Calculated properties

AlMo in No. 166
functional: revPBE
mean atomic volume: 15.8 Å³ per atom

spinel ZnCr2S4 in Fd-3m, -0.5% uniaxial strain along [001]
functional: GGA-PBE
mean atomic volume: 18.0 Å³ per atom
expt.: unstrained ZnCr2S4 (Fd-3m): volume = 17.78 Å³/atom (diffraction)

CsCl-type CoSi in No. 221, at a pressure of 1.5 GPa
functional: r²SCAN
mean atomic volume: 10.5 Å³ per atom

ReMoTe4 in No. 187
functional: rVV10
mean atomic volume: 27.0 Å³ per atom